DFT results

According to HSE06@PBE, RbC2N3 (Pbcm) has a calculated band gap of 5.83 eV.

At the PBEsol level, a (100)-oriented surface of stannite CdCu2GeSe4 (14.3 Å film) shows a calculated band gap of 0.64 eV. Measurements on bulk CdCu2GeSe4 (α, stannite type, I-42m) find a band gap of 1.2 eV.

At the r²SCANh level, HfTiO4 (I41/a) shows a calculated band gap of 4.52 eV. When HfTiO4 (orthorhombic, Pbcn) is measured, the optical gap is 3.42 eV (film, annealed, indirect allowed transition, XPS Hf:Ti 0.38:0.62, optical absorption).

According to PBE0@PBE, a (001)-oriented surface of gamma-SnF2 (8.2 Å film) has a calculated band gap of 5.29 eV.

At the HSE06 level, α-SnSe (Pnma) shows a calculated band gap of 0.99 eV. In experiments on it, the band gap is 0.88 eV (polycrystal, 95% dense, UV-Vis-NIR reflectance).

According to PBEsol, L10 GaMn (P4/mmm) has a calculated band gap of 0.00 eV.

According to PBEsol, a freestanding sheet of Si2Ge2H (with Br for the outermost H) has a calculated band gap of 0.22 eV.

According to r2SCAN, a (10-10)-oriented surface of 2H-SiC (13.3 Å film, hydrogen-capped) has a calculated band gap of 3.00 eV. Experiment gives bulk SiC (2H, P63mc) a band gap of 3.3 eV.

According to HSE06@PBE, Cs6OCl4 (R-3c) has a calculated band gap of 3.71 eV.

According to LAK, a freestanding sheet of CdI2-type HfSe2 (1 layer) has a calculated band gap of 1.05 eV. In the lab, bulk HfSe2 (P-3m1) shows a band gap of 1.1 eV.

According to PBE, ordered Hg0.6Zn0.2Cd0.2Se0.2Te0.8 (Cm) has a calculated band gap of 0.00 eV.

At the GW (G0W0 from PBE) level, LiSe (P63/mmc) shows a calculated band gap of 1.04 eV.